r2SCAN run on Al3PSb2 [P3m1], -0.8% uniaxial strain along [0001] finished: theoretical lowest direct bandgap = 0.660 eV
r2SCAN+D3(BJ) run on Sr2SI2 [P-3m1] finished: theoretical lowest direct bandgap = 3.842 eV
TPSS run on TiPtSi [F-43m], at 8 GPa finished: theoretical lowest direct bandgap = 1.867 eV
HISS run on ZnGe4O9 [C2] finished: theoretical lowest direct bandgap = 5.404 eV
M05-2X run on InGa3Al2Sb6 [P3m1] finished: theoretical lowest direct bandgap = 2.926 eV
ωB97X run on GaAl3N4 [P-4m2], +2% biaxial strain in the (100) plane, other dimensions held finished: theoretical lowest direct bandgap = 9.465 eV [measured: Al0.75Ga0.25N (alloy, wurtzite, P63mc): band gap 5.25 eV (film, 300 K, deep-UV photoluminescence)]
HSE12s+SOC run on RbTlSe [R3m], in the unit cell of RbTlS finished: theoretical lowest direct bandgap = 1.857 eV
HSE06 run on magnesium metasilicate post-perovskite, +2% [010] uniaxial strain, lateral dimensions fixed finished: theoretical lowest direct bandgap = 6.783 eV [measured: unstrained MgSiO3 (enstatite, Pbca): band gap 8.8 eV (300 K, normal-incidence specular reflectance)]